First-principles data

Formula & Symmetry & observed & Functional & Largest spin moment on one atom [μB] \\
\hline
SnCoBaTe$_{4}$ & I$\bar{4}$, No. 82 & - & GGA-PBE & 1.999 \\
crednerite MnCuO$_{2}$ & - & ordered moment 3.03 μB (for Mn, roughly, at 4 K, by neutron diffraction, on a powder) & GGA-PBEsol & 3.200 \\